Calculated properties

Calculations on Zr3WO8 (No. 1) with SevenNet-0 (machine-learned potential) yield a Hill-averaged shear modulus G_H of 59.65 GPa, a Hill-averaged Young's modulus of 157.6 GPa, a maximum phonon frequency at Γ (simulation cell) of 616.7 cm^-1, a polycrystalline Poisson's ratio ν (Hill average) of 0.321, a longitudinal wave velocity of the polycrystalline aggregate of 5.817 km s⁻¹ and a polycrystalline shear wave velocity of 2.984 km s⁻¹.
When the (100) surface of Ga2O3 (C2/m) is measured, the electron affinity is 4 eV (single crystal, (100) face, photoemission spectroscopy). With PBE0@PBE, we obtain for a (1 0 0) slab of β-gallium oxide (No. 12) (11.9 Å thick film) a CBM depth below vacuum of 4.05 eV.
With PET-OMAD-S+D3(BJ) (machine-learned potential), we obtain for a (0001) slab of ilmenite-type magnesium metastannate (No. 148) (4.7 Å thick film) a surface energy σ of 1.30 J/m2.
With MACE-MPA-0+D3(BJ) (machine-learned potential), we obtain for a two-dimensional crystal of BiSbSTe2 (No. 160) (3L) an energy of cleavage of 0.44 J/m2.
Experiment gives bulk NaF (Fm-3m) a band gap of 11.5 eV (approximate). With HSE06@PBE, we obtain for a (0 0 1) slab of villiaumite (sodium fluoride) (7.0 Å thick film) a calculated bandgap of 7.61 eV.
Calculations on a neutral Ga-on-Se antisite in a sheet of GaSe (32-atom cell) with HSE06 hybrid DFT yield a calculated energy separation between the highest filled and lowest empty states of 0.968 eV, a total magnetization of the cell of 1 μB and a largest single-site spin moment (m_max) of 0.168 μB.
Calculations on a (11-20) slab of B3As2Sb (No. 156) (5.2 Å thick film) with DFT (PBEsol) yield a surface energy σ of 1.44 J/m2.
With DFT-LDA, we obtain for a (1 0 0) slab of ordered Ge0.2Si0.8 (No. 12) (film thickness: 11.3 Å, termination: H) (remark: doubtful: it includes the strain energy of another functional's geometry) a surface energy γ relative to the bulk crystal and gas-phase H2 of 0.029 J/m2.
Calculations on a (0 1 0) slab of PtGeO3 (No. 9) (17.6 Å thick film) with RPBE yield a CBM depth below vacuum of 5.18 eV.
Calculations on fcc silver with RPBE+D3 yield a N(E) within ~0.2 eV of E_F of 0.274 states/eV per atom and an average Fermi velocity of 13.96 10⁵ m/s.
With r2SCAN meta-GGA, we obtain for a slab cut parallel to the (11-20) plane of CrNbC2 (around 7 Å in thickness, indices relative to the ordered structure's axes, outermost Cr exchanged for Al) (remark: doubtful) a N(E) within ~0.2 eV of E_F of 0.376 states/eV per atom.
With PBE+D3(BJ), we obtain for a neutral S vacancy defect (Vac_{S}) (site 2 of 4) in ordered W0.5Mo0.5SSe (No. 156) (relative to the pure elements, supercell of 36 atoms) a defect formation energy of 3.45 eV.
With DFT-LDA, we obtain for a two-dimensional crystal of GeSSe (No. 156) (number of layers: 1) (remark: doubtful) a workfunction of 5.67 eV.
Calculations on a (1 1 0) slab of CoNiCu (No. 107) (3.5 Å thick film) with MACE-MPA-0 (machine-learned potential) yield a surface energy σ of 1.98 J/m2.
Calculations on neutral antisite Pb on the Ba sublattice (Pb_{Ba}) in Ba2PbTiO6 (No. 99) (relative to the pure elements, supercell of 40 atoms) with MACE-MPA-0 (machine-learned potential) yield a defect formation energy of 3.74 eV.
With DFT-LDA, we obtain for ScSbSe2Te (No. 160) a directionally averaged hole effective mass (harmonic mean) of 0.435 m_0, a Hill-averaged shear modulus G_H of 27.85 GPa, a Hill-averaged Young's modulus of 68.94 GPa, a C11 of 92.75 GPa and a C12 of 27.42 GPa.
When SnS2 (P-3m1) is measured, the ionisation energy is 6.44 eV (single crystal, 300 K, slight surface contamination, possible band bending, XPS). With r2SCAN+D3(BJ), we obtain for a two-dimensional crystal of 4H-tin disulfide (3L) an IP of 7.05 eV.
Calculations on MgCd3S2Se2 (Cm) with DFT (PBEsol) yield a lowest optical phonon frequency at Γ (imaginary shown as negative) of 37.61 cm^-1.
With DFT (PBE), we obtain for a neutral Sn vacancy defect (Vac_{Sn}) in ordered Sn0.125Ge0.875 (No. 215) (supercell size: 32 atoms, chemical potential limit: Ge-rich) a defect formation energy of 2.51 eV.
With DFT (PBEsol), we obtain for a (0 0 1) slab of CoRu (No. 63) (11.7 Å thick film) a nearest-neighbor distance averaged over all atoms of 2.390 angstrom, a separation of the film's two opposite outermost atomic planes of 9.890 angstrom and a separation of the closest pair of atoms of 2.310 angstrom.
Calculations on a neutral Cu interstitial in MgInAlO4 (R3m) (28-atom cell) with DFT (PBE) yield a maximum displacement of a host atom from its unrelaxed position of 0.608 angstrom.
Calculations on As substituting for S in orthorhombic SiS2 (Ibam) (1 in 24) with PBE+D3(BJ) yield a total magnetization of the cell of 1 μB and a largest single-site spin moment (m_max) of 0.339 μB.
With DFT (PBEsol), we obtain for P substituting for S in a sheet of WS2 (1 in 24) (remark: doubtful) a workfunction of 5.76 eV.
With r2SCAN meta-GGA, we obtain for a slab cut parallel to the (110) plane of lithium (Li) (thickness of about 11 Å, with substitution of the outermost Li by Mg) a N(E) within ~0.2 eV of E_F of 0.496 states/eV per atom.